Simulation summary

compound & symmetry & case & theory & volume [Å³ per atom] & lab value \\
\hline
In2Al2NAs3 & Pm & -2.4% [100] uniaxial strain & SevenNet-0 (machine-learned potential) & 21.5 & - \\
magnesium tin nitride (Mg4SnN4) & P-43m & - & DFT (PBEsol) & 13.1 & - \\
In2GaAlO6 & R3 & - & DFT (PBEsol) & 10.6 & - \\
Ga2Sb2SeTe5 & Pm & - & PBE+D3(BJ) & 27.6 & - \\
half-Heusler ZrCoSb & - & - & WC & 18.2 & - \\
niobium arsenide (NbAs) & Fm-3m & - & PET-OMAD-S (machine-learned potential) & 17.9 & NbAs (I41md): volume 17.39 Å³/atom (diffraction) \\
defect chalcopyrite CdGa2Se4 & - & -1% equibiaxial strain in (110) & DFT (PBEsol) & 24.9 & unstrained CdGa2Se4 (I-4): volume 25.28 Å³/atom (diffraction) \\
Mg2Cu intermetallic & Fddd & +1% [010] uniaxial strain & DFT (r2SCAN) & 17.8 & unstrained Mg2Cu (Fddd): volume 18.22 Å³/atom (diffraction) \\
FeB-type TiSi & - & +1% [010] uniaxial strain & DFT (PBEsol) & 14.6 & - \\
PdBrCl & Cc & - & DFT-LDA & 22.1 & - \\
barium chloride (BaCl2) & P-3m1 & - & r²SCAN+D3(BJ) & 35.1 & BaCl2 (Fm-3m): volume 32.95 Å³/atom (diffraction) \\
titanium tungsten germanide (TiWGe) & P-62m & under 12 GPa pressure & PET-OMAD-S (machine-learned potential) & 14.5 & - \\